Simulation summary

DFT (PBEsol) run on Ti3SbGa2N2 in P3m1 finished: atomic volume = 15.1 A^3/atom
SevenNet-0 (machine-learned potential) run on Ca2HgF6 in Immm finished: atomic volume = 14.3 A^3/atom
MACE-MPA-0 (machine-learned potential) run on CsRbCdZrO4 in I-4 finished: atomic volume = 22.8 A^3/atom
PET-MAD-S 1.6 (machine-learned potential) run on WC-type MoN in P-6m2 finished: atomic volume = 10.1 A^3/atom; vs experiment: MoN (P63mc): volume = 10.01 Å³/atom (diffraction)